According to r2SCAN, trigonal ordered CdBeSe0.5Te1.5 in P3m1 has a volume of 27.2 Å³/atom.
At the MACE-MPA-0 (machine-learned potential) level, cubic CsLiSO4 in F-43m shows a volume of 17.7 Å³/atom. When CsLiSO4 (Pnma) is measured, the volume is 16.19 Å³/atom (diffraction).
According to HSE06, cubic TiNiCuAl in F-43m (+0.5% biaxial strain parallel to (001)) has a volume of 13.0 Å³/atom.
At the PBEsol level, tetragonal LaSc2In2Ga in I4/mmm shows a volume of 22.9 Å³/atom.
At the LDA level, trigonal ordered Hg0.25Cd0.75Se0.25Te0.75 in P3m1 shows a volume of 32.1 Å³/atom.
At the r2SCAN level, tetragonal Zr4AgZn in P4/mmm shows a volume of 20.8 Å³/atom.
At the PET-OMat-S (machine-learned potential) level, orthorhombic YNi4Al in Cmmm shows a volume of 14.1 Å³/atom.
At the PET-OMat-S (machine-learned potential) level, CuAu-ordered CuInS2 in P-4m2 shows a volume of 21.7 Å³/atom. In the lab, CuInS2 (I-42d) shows a volume of 21.04 Å³/atom (diffraction).
According to optPBE-vdW, orthorhombic ordered InP0.25As0.25Sb0.5 in Pmm2 has a volume of 32.5 Å³/atom.
According to PBEsol, tetragonal AlCo2Ni in P4/mmm has a volume of 11.0 Å³/atom.
At the PBEsol level, KIrS2 in R3m (-1.5% uniaxial strain along [0001]) shows a volume of 19.5 Å³/atom.
At the PET-MAD-S 1.6 (machine-learned potential) level, ZrAl3-type Pd3In in I4/mmm shows a volume of 16.0 Å³/atom.